Calculated properties

Ba<sub>4</sub>Ac<sub>2</sub>GeTe<sub>5</sub> (P-3m1, trigonal) was studied in DFT-HSE06, where its calculated least direct gap equals 0.68 eV.

Within r2SCAN+D4, (S3F3)(AsF6) (Cm) is found to have a calculated least direct gap of 2.84 eV.

Cu<sub>2</sub>MgZrO<sub>4</sub> (C2/m, monoclinic) was studied in r2SCANh, where its calculated least direct gap equals 2.97 eV and its density equals 5.06 g/cm³.

Within HSE06+D3, AlOBr (Pca2<sub>1</sub>, orthorhombic) is found to have a calculated least direct gap of 4.46 eV, a density of 3.47 g/cm³ and an energy above competing phases of 56 meV/atom.

Hf<sub>5</sub>Sn<sub>2</sub>Se<sub>12</sub> (C2/m, monoclinic) was studied in DFT-HSE06, where its calculated least direct gap equals 1.43 eV.

Within DFT-HSE06, RbAgF<sub>4</sub> (I4/mcm, tetragonal) is found to have a calculated least direct gap of 4.10 eV.

Within DFT-HSE06, B2AsP (P-4m2) is found to have a calculated least direct gap of 1.71 eV.

Within DFT-HSE06, K<sub>2</sub>Na<sub>2</sub>Zn<sub>2</sub>PbGe (Pmmn, orthorhombic) is found to have a calculated least direct gap of 0.35 eV.

Within DFT-r2SCAN, K8Cu3O8 (C2/m) is found to have a calculated least direct gap of 0.49 eV.

Within DFT-r2SCAN, NaMoOF<sub>2</sub> (C2/c, monoclinic) is found to have a calculated least direct gap of 1.12 eV.

NaLiGeO<sub>3</sub> (Pc, monoclinic) was studied in DFT-r2SCAN, where its calculated least direct gap equals 4.10 eV.

Within DFT-HSE06, Sr<sub>2</sub>TaMoO<sub>6</sub> (C2/m, monoclinic) is found to have a calculated least direct gap of 2.10 eV.

Within DFT-HSE06, CsAuCl<sub>3</sub> (P-1, triclinic) is found to have a calculated least direct gap of 1.00 eV.

Within r2SCAN+rVV10, Ba<sub>4</sub>Co<sub>2</sub>S<sub>4</sub>I<sub>5</sub> (I4/m, tetragonal) is found to have a calculated least direct gap of 0.52 eV.

K<sub>4</sub>PbO<sub>3</sub> (P-1, triclinic) was studied in DFT-HSE06, where its calculated least direct gap equals 3.29 eV.

Within DFT-HSE06, BaSr<sub>2</sub>WO<sub>6</sub> (I-4, tetragonal) is found to have a calculated least direct gap of 4.59 eV.

Within DFT-r2SCAN, BaLu<sub>2</sub>ZnO<sub>5</sub> (I4/mcm, tetragonal) is found to have a calculated least direct gap of 4.02 eV.

TaON (Pnma) was studied in DFT-HSE06, where its calculated least direct gap equals 1.04 eV. Experiment gives TaON (C2/m) a smallest direct gap of 2.59 eV (powder, optical).

Within DFT-HSE06, Sr2AlNbO6 (Fm-3m) is found to have a calculated least direct gap of 4.61 eV, a density of 5.54 g/cm³ and an energy above competing phases of -30 meV/atom.

Li<sub>2</sub>Mg<sub>2</sub>GeO<sub>5</sub> (Cmc2<sub>1</sub>, orthorhombic) was studied in DFT-HSE06, where its calculated least direct gap equals 4.25 eV.

Within DFT-HSE06, RbAl(SO<sub>4</sub>)<sub>2</sub> (P-3m1, trigonal) is found to have a calculated least direct gap of 7.68 eV.

Within DFT-PBE, gamma-P3N5 (Imm2) is found to have a calculated least direct gap of 3.22 eV.

Within DFT-HSE06, RbInO2 (I-42d) is found to have a calculated least direct gap of 3.16 eV.

BaCu<sub>2</sub>Se<sub>2</sub> (I4/mmm, tetragonal) was studied in DFT-HSE06, where its calculated least direct gap equals 1.21 eV. In the lab, BaCu2Se2 (Pnma) shows an optical gap of 1.8 eV (roughly, at room temperature, by optical transmission and diffuse reflectance, on a polycrystal).

Within DFT-HSE06, Sr<sub>2</sub>TaSbO<sub>6</sub> (I4/m, tetragonal) is found to have a calculated least direct gap of 2.71 eV.

CsTlHfO3 (Ama2) was studied in DFT-HSE06, where its calculated least direct gap equals 4.03 eV, its density equals 7.62 g/cm³ and its energy above competing phases equals 77 meV/atom.

MnV<sub>2</sub>O<sub>7</sub> (C2, monoclinic) was studied in DFT-r2SCAN, where its calculated least direct gap equals 1.92 eV.

Within DFT-HSE06, Sr<sub>2</sub>ZnO<sub>2</sub>I<sub>2</sub> (I4/mmm, tetragonal) is found to have a calculated least direct gap of 4.02 eV.

Ba<sub>2</sub>AsCl (I4<sub>1</sub>/amd, tetragonal) was studied in DFT-HSE06, where its calculated least direct gap equals 1.13 eV.

Within HSEsol, Cs<sub>2</sub>Pt (P6<sub>3</sub>/mmc, hexagonal) is found to have a calculated least direct gap of 2.57 eV, a calculated band gap with spin-orbit coupling of 2.18 eV, a density of 7.09 g/cm³ and an energy above competing phases of 137 meV/atom.

RbHgBr<sub>3</sub> (P4/mmm, tetragonal) was studied in DFT-HSE06, where its calculated least direct gap equals 2.77 eV.

Within DFT-HSE06, ZrTi2S6 (P-31m) is found to have a calculated least direct gap of 1.55 eV.